First-principles data

r2SCAN gives TiIr3O8 (P2/m) a computed band gap of 0.0 eV.
HSE03 gives strontium zirconium trioxide (Imma) a computed band gap of 4.9 eV.
optB86b-vdW gives NbGe (Fm-3m) a computed band gap of 0.0 eV.
rVV10 predicts that CdI2-type hafnium(IV) selenide has a computed band gap of 0.3 eV. In the lab, it shows a band gap of 1.24 eV (300 K, transmittance and thermoreflectance).
revPBE gives LaYLu2O6 (Pm) ([100] axis strained uniaxially by +1%) a computed band gap of 3.6 eV.
LAK gives ZnInGaTe4 (C2) a computed band gap of 1.6 eV.
HSE03 gives Al2B3N3P2 (Cm) (P = 15 GPa) a computed band gap of 1.2 eV.
HSE06@PBE predicts that CsGeI3 (R3m) has a computed band gap of 1.3 eV. Experimentally, CsGeI3 (R3m) has a band gap of 1.63 eV.
HSEsol predicts that 2H-aluminium nitride (-0.8% (10-10) biaxial strain) has a computed band gap of 5.9 eV. In experiments on unstrained AlN (wurtzite, P63mc), the band gap is 6.02 eV (298 K).
HSE06 gives ordered SnS0.5Se0.5 (R-3m) (in the Ge2SSe lattice) a computed band gap of 0.0 eV.
r2SCAN predicts that WTeO6 (Pmm2) has a computed band gap of 0.0 eV.
HSE06 gives PbSi7 (Amm2) (remark: doubtful: the gap is so narrow that the bands may be crossed or inverted) a computed band gap of 0.1 eV.
GW (G0W0 from PBE) gives ordered Cs0.5Na0.5Cl (R-3m) (+3% (0001) biaxial strain) a computed band gap of 7.1 eV.
r2SCAN predicts that ordered Hg0.5Zn0.5S (P3m1) (P = 3 GPa) has a computed band gap of 0.7 eV.
r2SCAN gives Pb4C3Ge (P-4m2) (-1% (001) biaxial strain) a computed band gap of 0.0 eV.
GW (G0W0 from PBE) predicts that GaScN2 (R-3m) has a computed band gap of 2.6 eV.
PBEsol predicts that Zr3Si5C8 (P-4) has a computed band gap of 0.3 eV.
WC predicts that CuInSe2 (I-42d) (on the lattice of CuInS2) (remark: doubtful: the gap is so narrow that the bands may be crossed or inverted) has a computed band gap of 0.1 eV. As measured, unstrained CuInSe2 (chalcopyrite, I-42d) has a band gap of 1.04 eV (300 K).
LDA predicts that Mg2CdZn2Te5 (Imm2) has a computed band gap of 1.2 eV.
LDA gives ordered K0.5Na1.5Ga3 (I4mm) (+1.5% (001) biaxial strain) a computed band gap of 0.0 eV.
SCAN gives YInGa2O6 (R3) a computed band gap of 3.1 eV.
HSE06@PBE predicts that Mo2Se3Te (P3m1) (-1.5% uniaxial strain along [11-20]) has a computed band gap of 1.0 eV. As measured, Mo2Se3Te (alloy, P63/mmc) has an optical gap of 1.42 eV (1 layer, photoluminescence peak).
HSE06 predicts that NaInOS (Pmm2) has a computed band gap of 1.2 eV.
PBE gives Nb3W3C5 (Cm) ([100] axis strained uniaxially by +0.8%) a computed band gap of 0.0 eV.
PBE predicts that AlInGa2Sb4 (Pm) has a computed band gap of 0.0 eV.
PBE+D4 predicts that In4P2AsSb (P-4m2) (at 2 GPa) has a computed band gap of 0.0 eV.
PBE0@PBE gives zirconium(IV) oxide (P42/nmc) (+1% uniaxial deformation along [110], cell otherwise fixed) a computed band gap of 6.7 eV. Experimentally, unstrained ZrO2 (tetragonal, P42/nmc) has a band gap of 5.8 eV.
r2SCAN gives Sb4Te2Se (R-3m) (in the Bi4Te2Se lattice) a computed band gap of 0.2 eV.
HSEsol gives NaYOS (Pmm2) a computed band gap of 2.9 eV.
r2SCAN predicts that Mg3ZnO4 (Cmmm) has a computed band gap of 4.2 eV.
HSEsol predicts that ordered Na0.5Li0.5H (P4/mmm) has a computed band gap of 4.6 eV.
revPBE gives HfGeSi2O8 (C222) a computed band gap of 3.8 eV.